crystal & space group & system & method & result & measured \\
\hline
Zr2Co2Ga3Al7 & Pmm2 & - & r2SCAN & shear modulus 82 GPa; Young's modulus 201 GPa & - \\
Pd₅RuTe₄ & C2 & - & r2SCAN & volume 21.3 Å³ per atom & - \\
CdSc₂SeS₃ & R3̄m & - & r2SCAN+rVV10 & net moment 0.00 μB per atom & - \\
Al3O4(OH) & P-1 & - & DD-r2SCANH & theoretical band gap 9.57 eV & - \\
ordered Mg₀.₅Zn₀.₅Se & Pmc2₁ & - & HSE06 & theoretical least direct gap 2.96 eV & - \\
LiPt₂Al & Fm3̄m & - & r2SCAN with the RPA's correction & mean energy of a set of vacancies with the RPA's correction 1.09 eV & - \\
Mo₃Ir₃Pd & P6₃/m & - & r2SCAN+rVV10 & net moment 0.00 μB per atom & - \\
ordered TlIn₀.₅Al₀.₅P₂ & I4̄ & - & the study of doping limits (r2SCAN, against HSE06's band edges) & p-type doping limit above the valence-band top 0.16 eV; n-type doping limit below the conduction-band bottom -0.39 eV & - \\
Hf₂ZnGeSi₂Se & P4/nmm & - & r2SCAN & shear modulus 79 GPa; Young's modulus 194 GPa & - \\
Be₂PCl & Pna2₁ & (100)-oriented surface & r2SCAN & ionization potential 5.96 eV & - \\
Pd2SiSe4 & I422 & - & rev-vdW-DF2 & density 5.88 g/cm³; energy above competing phases 31 meV/atom & - \\
vacancy-ordered double perovskite Rb₂PtI₆ & - & - & HSE06 & theoretical least direct gap 1.01 eV; theoretical band gap with spin-orbit coupling 0.88 eV & band gap 1.33 eV (powder) \\
CoSn₂ & I4/mcm & - & r2SCAN & largest atomic moment 0.61 μB; magnetisation 0.00 T; size of the spin polarisation at Fermi level 0.00 %; lead of parallel spins over the best other order -20 meV per magnetic atom & - \\
orthorhombic PdS₂ & - & - & rev-vdW-DF2 & net moment 0.00 μB per atom & - \\
Pr₂TeSe₂ & Pnma & - & r2SCAN & volume 29.4 Å³ per atom & - \\
W₂MoZn & P4/nmm & - & r2SCAN & net moment 0.00 μB per atom & - \\